DFT results

Compound & Symmetry & Functional & Result & measured \\
\hline
AsIn5P3Sb & Cm, #8 & DFT (LDA) & formation enthalpy -0.2 eV per atom & - \\
GaRuV & I4mm, #107 & r2SCAN+rVV10 & volume 13 A^3/atom & - \\
stannite-type CZGSe & - & DFT (PBEsol) & volume 21 A^3/atom & volume 21.73 Å³/atom (diffraction) \\
Sc3SeSiTe & Imm2, #44 & DFT (r2SCAN) & volume 22 A^3/atom & - \\